First-principles data

Li2AuAlAs2 [R3m]
functional: RPBE
calculated band gap: 0.00 eV

diamond (C), (110) face, 6.3 Å layer with hydrogen surface passivation
functional: DFT (r2SCAN)
E_vac − E_CBM: 0.64 eV

BiAs, (100) film, about 11 Å thick, with P for the outermost As
functional: DFT-PBEsol
vacuum work function: 4.45 eV

GeSiO4(001) slab [P21/c], 9.4 Å thick film
functional: DFT-PBE
E_vac − E_CBM: 4.46 eV

Ga8TeSe3S4, nanosheet
functional: DFT (r2SCAN)
heat of formation: -0.67 eV/atom

TaNbS2Te2 [P-6m2], neutral Te on the Nb site, 24-site supercell
functional: PBE+D3(BJ)
average outward displacement of the defect's nearest neighbors: 0.174 Å
max. displacement of host atoms: 0.211 Å

InGaNAs(11-20) slab [R3m], 7.2 Å thick film
functional: DFT-PBEsol
ionization potential: 4.56 eV

CaAl2Si2(11-20) slab [P-3m1], 8.3 Å thick film
functional: DFT-PBE
E_vac − E_CBM: 3.48 eV

α-cristobalite GeO2(001) slab [P41212], 7.3 Å thick film
functional: DFT-PBEsol
ionization potential: 8.13 eV

CdZnO2 [Pmn21], neutral Zn vacancy, 32-site supercell
functional: DFT-PBEsol
remark: doubtful: the moment doesn't fit the electron count, so bands are partly filled on this k-mesh
calculated largest energy gap near the Fermi level: 0.327 eV
calculated HOMO-LUMO energy gap ΔE_HL: 0.000 eV

rutile TiO2 [P42/mnm]
functional: hybrid DFT (HSE06)
calculated band gap: 3.37 eV
lab value: band gap = 3.0 eV (rutile, bulk)

Ca3BN3 [P4/mmm], substitutional Si impurity at the N site (next to 1 B), 1-in-12 replacement
functional: DFT-PBEsol
remark: doubtful
net μ_spin per cell: 0.249 μB
max. atomic spin moment m_s: 0.018 μB

Ge5SiN8 [R-3m]
functional: PBE0
calculated largest energy gap near the Fermi level: 4.215 eV
calculated HOMO-LUMO energy gap ΔE_HL: 4.215 eV

2H-CuInO2(11-20) slab [P63/mmc], 8.4 Å thick film
functional: DFT (LDA)
remark: doubtful: it includes the strain energy of another functional's geometry
surface energy: 1.07 J m-2

fluorite-type CoSi2, substitutional Ag impurity at the Co site, 1-in-8 replacement
functional: DFT-PBEsol
density of states within about 0.4 eV of the Fermi energy: 0.279 states/eV per atom

Nb5VN6 [P-6]
functional: DFT-PBEsol
volume per atom: 10.9 A^3/atom

GaAlN2 [R3m], (11-20) surface, 6.3 Å film
functional: DFT-PBE
surface energy: 1.93 J m-2

PtHg2GaPb2 [R-3m], Al substituting for Ga, 1 in 4
functional: DFT (r2SCAN)
remark: doubtful: it includes the strain energy of another functional's geometry
substitution energy E_sub: 0.09 eV

Zn2GeO4 [I-42d]
functional: DFT-PBEsol
volume per atom: 12.0 A^3/atom
lab value: Zn2GeO4 (R-3): volume = 13.41 Å³/atom (diffraction)

RuNi2AgAl4 [P4/mmm], substitutional Cu impurity at the Ag site, 1-in-4 replacement
functional: DFT (LDA)
density of states within about 0.4 eV of the Fermi energy: 0.429 states/eV per atom

SnSi2Ge [R3m]
functional: DFT-PBE
ΔE_mix vs. R3m SnSi3 and R3m SnGe3: 19.76 meV/atom

Hf2TiSnS8 [Cm], nanosheet, 2 monolayers
functional: PBE+D3(BJ)
remark: doubtful
ionization potential: 6.27 eV

Co3V2Si4 [P-3m1], substitutional Pd impurity at the Co site (next to 4 Si and 4 V), doped with 16.7% palladium
functional: DFT-PBEsol
density of states within about 0.4 eV of the Fermi energy: 0.603 states/eV per atom

Co4NiSi10 [C2/m], neutral Si interstitial, supercell size: 45 atoms, reference: pure elements
functional: DFT (LDA)
remark: doubtful: it includes the strain energy of another functional's geometry
energy of formation: 1.71 eV

CSi2 [P-3m1]
functional: PET-OMat-S (machine-learned potential)
volume per atom: 12.9 A^3/atom

Ga8Se5S3, neutral S vacancy (site 1 of 3) in a sheet, 32-site supercell
functional: DFT-PBEsol
ionization potential: 5.62 eV

MoN [P63/mmc], substitutional Ti impurity at the Mo site (site 1 of 2), 1-in-16 replacement
functional: DFT-PBE
density of states within about 0.4 eV of the Fermi energy: 0.383 states/eV per atom

L12 Pt3Mn(111) slab, 11.3 Å thick film
functional: DFT (r2SCAN)
net spin moment: 1.21 Bohr magnetons per atom

MgTiNi2Bi2(11-20) slab [R3m], 8.6 Å thick film
functional: PW91
ionization potential: 4.15 eV

Al2CS(11-20) slab [R-3m], 6.4 Å thick film
functional: rev-vdW-DF2
E_vac − E_CBM: 4.26 eV

B2NP [R3m]
functional: DFT (LDA)
volume per atom: 8.5 A^3/atom

Mg3SSeTe [P3m1], neutral Te vacancy, supercell size: 54 atoms, reference: pure elements
functional: SCAN
remark: doubtful: it includes the strain energy of another functional's geometry
energy of formation: 3.23 eV